DFT results

We ran MACE-MPA-0 (machine-learned potential) on Hf₂SnGeO₈ (Cmmm) and found that its formation energy is -2.71 eV atom⁻¹. When CoAuSn₈ (C222) is calculated with SevenNet-0 (machine-learned potential), the formation energy is -0.11 eV atom⁻¹. When ScGe₂SbTe₅ (P3m1) is calculated with vdW-DF, the formation energy is -0.43 eV atom⁻¹. When Cs₃BiCl₆ (Fm3̄m) is calculated with MACE-MPA-0 (machine-learned potential), the formation energy is -1.73 eV atom⁻¹. We ran DFT (LDA) on TlInS₂-III and found that its formation energy is -0.65 eV atom⁻¹. When Cr₃Pt (P6₃/mmc) is calculated with DFT-r2SCAN, the formation energy is 0.23 eV atom⁻¹. We ran DFT (LDA) on SnBiSbTe₄ (R3m) and found that its formation energy is -0.19 eV atom⁻¹. We ran SevenNet-0 (machine-learned potential) on ordered SbTe₀.₅Se₀.₅ (R3̄m) (remark: doubtful: it relaxed to a cell whose proportions differ from the given one's by over 8%) and found that its formation energy is -0.04 eV atom⁻¹. We ran DFT-PBEsol on Ta₃CN₂ (P6₃/mmc) and found that its formation energy is -0.86 eV atom⁻¹. We ran vdW-DF-cx on SrPbO₃ (Pm3̄m) (remark: doubtful: it includes the strain energy of another functional's geometry) and found that its formation energy is -1.73 eV atom⁻¹. Measurements on SrPbO3 (Pnma) find a formation enthalpy of -949.4 kJ/mol (powder, 298.15 K, isoperibol solution calorimetry in 6M HCl). When NaAgB₂Te₄ (I422) is calculated with PBE+D3(BJ) (remark: doubtful: it includes the strain energy of another functional's geometry), the formation energy is 0.08 eV atom⁻¹. We ran DFT-PBEsol on LaLuNi₂O₆ (Imm2) (ferromagnetically ordered) and found that its formation energy is -2.24 eV atom⁻¹.